Calculated properties

compound & symmetry & system & theory & remark & net magnetic moment μ [μ_B/atom] & lab value \\
\hline
M'-GdTaO$_4$ & - & shear strain of +4.5% between the [010] and [100] directions & PBEsol & - & 1.17 & unstrained GdTaO4 (C2/c): saturation moment per atom 1.147 μB (powder, saturating magnetisation at 2 K and 9 T) \\
WMo$_2$Co$_2$ & #107 & - & AM05 & - & 0.35 & - \\
Hf$_2$RuTiO$_8$ & #65 & lattice fixed to that of Hf$_2$ZrTiO$_8$ & r2SCAN & - & 0.17 & - \\
CaFeF$_6$ & #148 & - & SOGGA11 & - & 0.25 & - \\
IrPdO$_4$ & #65 & ε$_{biax}$ = +2.25% in the (001) plane, all other strains zero & BLYP & - & 0.05 & - \\
Nb$_5$Fe & #123 & +0.8% isotropic strain within the (001) plane & PBEsol & - & 0.08 & - \\
tetragonal EuAs₂O₄I & P4/mmm & - & PBEsol & - & 0.77 & - \\
ThCr2Si2-type LaCo2P2 & I4/mmm & at 6 GPa & AM05 & doubtful: it relaxed to a cell whose proportions differ from the given one's by over 8% & 0.28 & LaCo2P2 (I4/mmm): net moment 0.184 μB/atom (at 2 K, from Arrott plots of the magnetisation, on a single crystal) \\
SrMn$_2$Sb$_2$ & #164 & +2% isotropic strain within the (0001) plane & HSE06 & not the ground state; doubtful: it relaxed to a cell whose proportions differ from the given one's by over 8% & 2.00 & - \\
tetragonal Heusler FeRh$_2$Sb & - & - & WC & - & 0.82 & FeRh2Sb (phase not stated): saturation moment per atom 0.7 μB (77 K, in 7 kOe) \\
Mn3Si & Fm-3m & -1.2% uniaxial strain along [001] & vdW-DF-cx & - & 0.32 & - \\
TaWV$_2$S$_8$ & #25 & +0.8% isotropic strain within the (010) plane & r2SCAN & - & 0.21 & - \\